## Ag3AsO4 [P-1, #2], neutral vacant oxygen site (Vac_{O}) (site 3 of 4), cell size N_atoms = 32
evGW@r2SCAN results
calculated widest gap in the density of states around E_F: 2.354 eV
calculated HOMO-LUMO energy gap ΔE_HL: 2.354 eV
lab value: undoped Ag3AsO4 (P-43n): band gap = 1.55 eV (powder, diffuse reflectance)

## cubic antiperovskite Ca3GeO [Pm-3m, #221], hydrogen-for-oxygen substitution (H_{O}), sublattice concentration 1/7
r2SCAN meta-GGA results
calculated widest gap in the density of states around E_F: 0.345 eV
calculated HOMO-LUMO energy gap ΔE_HL: 0.000 eV
lab value: Ca3GeO (Imma): optical gap = 0.8 eV (from a Tauc plot for a direct gap, at room temperature, by diffuse reflectance, on a pressed powder)

## AgAlTe2 [I-42d], Pb substituting for Ag, 1 in 8
HSE06 hybrid DFT results
calculated widest gap in the density of states around E_F: 1.425 eV
calculated HOMO-LUMO energy gap ΔE_HL: 0.000 eV
lab value: undoped AgAlTe2 (chalcopyrite, I-42d): band gap = 2.27 eV (direct)

## CaBi2SnO6 [R3, #146]
DD-r2SCANH results
calculated widest gap in the density of states around E_F: 4.891 eV
calculated HOMO-LUMO energy gap ΔE_HL: 4.891 eV

## ordered In0.375Ga0.5Al0.125As [Amm2, #38]
HSE06 hybrid DFT results
calculated widest gap in the density of states around E_F: 1.024 eV
calculated HOMO-LUMO energy gap ΔE_HL: 1.024 eV

## BeZn3Te4 [P-43m], Cd substituting for Zn, 1 in 12
revPBE0 results
calculated widest gap in the density of states around E_F: 3.293 eV
calculated HOMO-LUMO energy gap ΔE_HL: 3.293 eV

## Al3PO7 [R3m, #160]
WC results
calculated widest gap in the density of states around E_F: 5.444 eV
calculated HOMO-LUMO energy gap ΔE_HL: 5.444 eV

## KLi2F3 [I4/mmm, #139]
r2SCAN+D3(BJ) results
calculated widest gap in the density of states around E_F: 8.215 eV
calculated HOMO-LUMO energy gap ΔE_HL: 8.215 eV

## Ga2Al3N4P [I-4m2, #119]
r2SCAN meta-GGA results
calculated widest gap in the density of states around E_F: 0.271 eV
calculated HOMO-LUMO energy gap ΔE_HL: 0.271 eV

## M'-YTaO4, molybdenum-for-tantalum substitution (Mo_{Ta}), sublattice concentration 1/4
GAM results
calculated widest gap in the density of states around E_F: 2.147 eV
calculated HOMO-LUMO energy gap ΔE_HL: 0.423 eV
lab value: YTaO4 (P2/c): optical gap = 5.1 eV (at an unstated temperature, from absorption and luminescence, on a powder)

## AgAlGeSe4 [I-4, #82]
r2SCAN meta-GGA results
calculated widest gap in the density of states around E_F: 1.789 eV
calculated HOMO-LUMO energy gap ΔE_HL: 1.789 eV
lab value: AgAlGeSe4 (phase not stated): optical gap = 2.02 eV (298 K)

## MgH4O2At2 [C2/m, #12], neutral vacant oxygen site (Vac_{O}), cell size N_atoms = 36
HSE06 hybrid DFT results
calculated widest gap in the density of states around E_F: 3.638 eV
calculated HOMO-LUMO energy gap ΔE_HL: 3.638 eV